1. hexagonal WO3 [P6/mmm, hexagonal], sheared by +1.12% between the [1-100] and [0001] axes: evGW0@PBEsol theoretical E_gap 1.53 eV; vs experiment: WO3 (hexagonal, P6/mmm): optical gap 3.17 eV (nanostructure, hydrothermal nanosheet film grown with 20% ethanol, UV-Vis Tauc plot)
2. Zn2PN3 [Cmce, orthorhombic]: DD-PBE0 theoretical E_gap 2.81 eV; vs experiment: Zn2PN3 (Cmc21): band gap 3.8 eV (powder, 295 K, diffuse reflectance)
3. In3VO7 [R3m, rhombohedral], +2% (0001) biaxial strain: HSE theoretical E_gap 4.16 eV
4. C18H16N2O4 [P-1, triclinic], -3% (100) biaxial strain: HSE06+D3 theoretical E_gap 3.54 eV
5. O3-NaScO2: DSH theoretical E_gap 7.62 eV
6. ordered Hf0.25Zr0.75O2 [P-4m2, tetragonal]: PBE0@PBE theoretical E_gap 6.90 eV
7. Li3NbS3Se [R3m, rhombohedral]: GGA-PBEsol theoretical E_gap 2.63 eV
8. ordered CsCaAs0.25P0.25Sb0.5 [Aem2, orthorhombic]: HSE theoretical E_gap 2.22 eV